Simulation summary

Formula; Space group; System; Theory; Formation enthalpy [eV/atom]; lab value
triclinic PmTaBr8; P-1; -; r²SCAN+rVV10; -1.47; -
Heusler Co2MnGe; -; -; r2SCAN meta-GGA; -0.27; formation enthalpy -126.4 kJ/mol, or -0.3275 eV/atom (powder, 298 K, high-temperature direct synthesis calorimetry)
hexagonal NbCoB; P-62m; -; r2SCAN meta-GGA; -0.56; -
cubic MgSe; Pm-3n; -; r²SCAN+rVV10; -1.33; MgSe (Fm-3m): formation enthalpy -293 kJ/mol (powder, tabulated experimental enthalpy)
Ti4MoAl; P3m1; -; DFT (PBEsol); -0.15; -
trigonal Co16Ni8Au3; P-3m1; -; r2SCAN meta-GGA; 0.06; -
GaAl2MoTe6; P1; -; r²SCAN+rVV10; -0.39; -
triclinic Hf16O31(O2); P1; spin polarisation off; r²SCAN+rVV10; -3.74; -
orthorhombic La2Sc3Ni5; Pmm2; -; r2SCAN meta-GGA; -0.37; -
monoclinic CuZnCoFeS4; Pc; -; r²SCAN+rVV10; -0.60; -
orthorhombic LaVP2; Cmm2; -; r²SCAN+rVV10; -1.30; -
monoclinic BaYAuTeSe2; C2/m; -; r²SCAN+rVV10; -1.63; -
monoclinic YZrAsS5; P21; -; r²SCAN+rVV10; -1.44; -
rhombohedral Al2Se3; R3m; -; r²SCAN+rVV10; -0.97; Al2Se3 (phase not stated): formation enthalpy -542.7 kJ/mol (298 K)
sulvanite-type Cu3TaSe4; P-43m; -; r²SCAN+rVV10; -0.57; -
trigonal Si2Sb2Te; P-3m1; spin polarisation off; r²SCAN+rVV10; 0.03; -
In5W8O20; P21/c; -; r2SCAN meta-GGA; -1.88; -
BaMgSn2Se6; P212121; -; r²SCAN+rVV10; -1.04; -
NiCrO3; R3c; -; r²SCAN+U; -1.69; -
hexagonal Sr3Nb2CS4; P63/mmc; -; r2SCAN meta-GGA; -1.54; -
monoclinic Ag2GaAlO4; C2/c; -; r2SCAN meta-GGA; -1.80; -
CuPI5; P1; -; r²SCAN+rVV10; -0.08; -
orthorhombic Co2PdPtGe2; Amm2; -; r2SCAN meta-GGA; -0.20; -
rhombohedral BaGa2TiO6; R3m; spin polarisation off; r2SCAN meta-GGA; -2.73; -